Calculated properties

| crystal | symmetry | case | theory | remark | result | experiment |
|---|---|---|---|---|---|---|
| hexagonal-diamond Ge | P63/mmc | +3% shear strain between [0001] and [11-20] | GFN1-xTB (tight binding) | - | lowest zone-center optical phonon frequency (negative if imaginary) 48.62 1/cm | - |
| InAl$_5$P$_4$Bi$_2$ | P3m1 | - | rMS-RPBEl | - | volume per atom 24.9 Å3/atom | - |
| Ru3GeSi2 | P4/mmm | - | PBEsol+DMFT | - | largest persistent d-electron local moment in the paramagnet 0.050 μ_B; largest instantaneous d-shell magnetic moment 1.419 μ_B; quasiparticle mass renormalization 1.068 | - |
| NaHTe | C2 | - | PBEsol | - | volume per atom 30.6 Å3/atom | - |
| CuAgTi | I4mm | - | PBEsol | - | volume per atom 14.7 Å3/atom | - |
| In3BSbPAs2 | Cm | - | LDA | - | DOS within ~0.2 eV of E$_F$ 0.100 states/eV per atom | - |
| NaPS$_2$ | C2/c | - | AM05 | - | hole effective mass m$_h$* harmonically averaged over directions 1.226 m₀ | - |
| RuSi$_2$ | I4/mcm | - | r2SCAN | - | formation enthalpy -0.26 eV atom⁻¹ | RuSi2 (phase not stated): formation enthalpy = -16 kcal/mol (298 K) |
| SnGeO2 | P4mm | - | rVV10 | - | volume per atom 16.8 Å3/atom | - |
| ilmenite-type ZnGeO$_3$ | R$\bar{3}$ | under biaxial strain of +3% in the (11$\bar{2}$0) plane, other dimensions fixed | PBEsol | - | lowest zone-center optical phonon frequency (negative if imaginary) 97.07 1/cm; average ε$_∞$ 4.643; orientationally averaged refractive index in the long-wavelength limit 2.155 | - |
| WLuN$_3$ | P2$_1$/m | - | MS0 | - | theoretical VBM–CBM gap 1.35 eV | - |
| ordered Sn$_{0.25}$Ge$_{0.125}$Si$_{0.625}$ | Cmm2 | - | r2SCAN | - | cell length a 8.094 Å; cell length b 8.115 Å; c lattice constant 5.784 Å; crystallographic density D$_x$ 3.938 g cm⁻³; mean nearest-neighbor separation 2.447 Å | - |
| Nb$_2$TaN$_3$ | P$\bar{6}$2c | - | r2SCAN | - | DOS within ~0.4 eV of E$_F$ 0.141 states/eV per atom; highest phonon frequency at q = 0 for the cell used in the calculation 685.9 1/cm; TaN–NbN mixing energy (P$\bar{6}$2m endmembers as reference) -4.619 meV/atom | - |
| C16 CuAl$_2$ | - | - | PET-OMAD-S (machine-learned potential) | - | compression modulus 101 GPa | bulk modulus = 113.4 GPa (4.2 K, ultrasonic pulse-echo) |
| TiHf$_2$N$_2$ | R$\bar{3}$m | - | r2SCAN | - | formation enthalpy -1.57 eV atom⁻¹ | - |
| CsRbLi4Sb2 | Pmm2, #25 | - | SevenNet-l3i5+D3(BJ) (machine-learned potential) | doubtful: it relaxed to a cell whose proportions differ from the given one's by over 8% | volume per atom 29.0 Å3/atom | - |